Computed values

LDA gives Mo$_3$InS$_3$ (space group P6$_3$/m) an energy of formation of -0.63 eV/atom.
r²SCAN gives LiFe$_6$Ga$_4$ (space group R-3m) (biaxially strained by -4.5% in the (0001) plane) a net moment of 1.12 μB/atom.
PBEsol predicts that Ca2Cd2O3S (space group P4/mmm) (remark: doubtful) has a density of states within about 0.2 eV of the Fermi level of 0.015 states/eV per atom.
CHGNet 0.3.0 (machine-learned potential) predicts that Zn2As2O7 (space group C2/m) has a volume of 12.4 Å³/atom. Experiment gives Zn2As2O7 (C2/c) a volume of 12.13 Å³/atom (240 K, diffraction).
LDA gives ordered Mg$_{0.5}$Zn$_{0.5}$Se (space group R3m) a theoretical smallest direct gap of 1.306 eV.
AM05 gives rock-salt SnS a longitudinal speed of sound in a polycrystal of 4.462 km/s, a transverse speed of sound in a polycrystal of 2.524 km/s and an elastic Debye temperature of 290.9 K. Experimentally, SnS (Pnma) has a longitudinal speed of sound of 3715 m/s (ultrasonic pulse echo) and a transverse speed of sound of 1701 m/s (ultrasonic pulse echo). Experimentally, SnS (phase not stated) has a Debye temperature of 270 K (80 K).
HSE06 gives SiC$_3$ (space group P-4m2) (biaxially strained by +3% in the (001) plane) a theoretical smallest direct gap of 2.658 eV.
r²SCAN predicts that CeRu₄P₁₂ (space group Im-3, No. 204) (external pressure of 6 GPa) has a volume of 14.9 Å³/atom.
PBEsol gives ordered In$_{0.25}$Ga$_{0.75}$N (space group P-4m2) (remark: without LO-TO splitting) a top optical phonon of 664 cm-1.
LDA gives ZrWGe (space group Ima2) a density of states within about 0.2 eV of the Fermi level of 0.523 states/eV per atom.
WC predicts that In$_2$Al$_4$N$_3$As$_3$ (space group Cm) has a theoretical band gap of 0.00 eV.
PBEsol gives HgSO$_4$ (space group Pmn2$_1$) a shear modulus (Hill average) of 19.35 GPa and a Young's modulus (Hill average) of 52.74 GPa.
rev-vdW-DF2 predicts that a freestanding sheet of GaS (+3% equibiaxial in-plane strain) (remark: doubtful: the cell isn't fully relaxed) has an electron affinity of 4.51 eV.
PBE predicts that ordered ZnS$_{0.75}$Te$_{0.25}$ (space group Cm) (at a pressure of 8 GPa) has a longest distance from S to its first shell of neighbours of 2.338 Å and a change in volume of -10.09 %.
MACE-MPA-0 (machine-learned potential) predicts that ZrNb5 (space group P2/m) has an energy of formation of 0.03 eV/atom.
SevenNet-l3i5 (machine-learned potential) gives HfZrO4 (space group P-4m2) a volume of 11.5 Å³/atom.
PBEsol predicts that Y$_2$MgSe$_4$ (space group P3m1) (at a pressure of 1.5 GPa) has a volume of 31.1 Å³/atom.
r²SCAN predicts that YGaN$_2$ (space group P3m1) (biaxially strained by -2.4% in the (0001) plane) (remark: doubtful: it includes the strain energy of another functional's geometry) has an energy relative to the unstrained cell of 12.22 meV/atom.
PBEsol predicts that a freestanding sheet of ZrSe$_3$ (+0.8% equibiaxial in-plane strain) has an electron affinity of 4.95 eV.
LDA gives BN (space group P-6m2) (biaxially strained by -1% in the (0001) plane) (remark: doubtful: the k-points may have missed a band edge, or a crossing of bands) a mean electron mass of 0.81 m_e.
PBE+D3 predicts that SnO$_2$ (space group Fddd) (remark: doubtful) has a hole mass (harmonic mean over directions) of 3.328 m_e.
PBE predicts that KFeTe$_2$ (space group C2/c) (biaxially strained by -1.5% in the (010) plane) has a largest spin moment on one atom of 2.850 μB, an energy relative to the unstrained cell of 1.806 meV/atom and a mean in-plane stress, positive in tension of -0.594 GPa.
PBE gives Ag$_5$InSn$_2$ (space group Pmm2) (biaxially strained by +2.4% in the (010) plane) a density of states within about 0.2 eV of the Fermi level of 0.326 states/eV per atom, an energy relative to the unstrained cell of 5.912 meV/atom and a mean in-plane stress, positive in tension of 1.798 GPa.
PBEsol+D3 predicts that ordered Cd$_{0.5}$Zn$_{0.5}$Te (space group P3m1) has a theoretical smallest direct gap of 1.072 eV.
PET-OMat-S (machine-learned potential) predicts that ScTaC$_2$ (space group P6$_3$/mmc) (biaxially strained by +0.5% in the (11-20) plane) has a volume of 11.9 Å³/atom.
r²SCAN gives Pt2Si (space group Fm-3m) a density of states within about 0.2 eV of the Fermi level of 0.536 states/eV per atom and a mean Fermi velocity of 5.334 10⁵ m/s.
r²SCAN gives TaNbN2 (space group Amm2) (+1% uniaxial strain along [100]) a theoretical band gap of 0.00 eV.
PBE predicts that MnFe$_2$ (space group P-3m1) (biaxially strained by +0.75% in the (0001) plane) has a net moment of 1.69 μB/atom.
r²SCAN gives BaFe$_2$TiO$_6$ (space group R-3c) a net moment of 0.00 μB/atom.
r²SCAN0 gives SiO$_2$ (space group I-42d) a theoretical smallest direct gap of 8.899 eV. In experiments on SiO2 (P42/mnm), the optical gap is 8.75 eV (single crystal, 290 K, optical absorption threshold).
PBE predicts that ordered Ga$_{0.5}$Al$_{0.5}$N (space group P3m1) (biaxially strained by +0.5% in the (0001) plane) has a hole mass (harmonic mean over directions) of 0.798 m_e.
PBE predicts that WMoN2 (space group P-3m1) (+1.6% biaxial strain in the (10-10) plane) has a volume of 10.4 Å³/atom.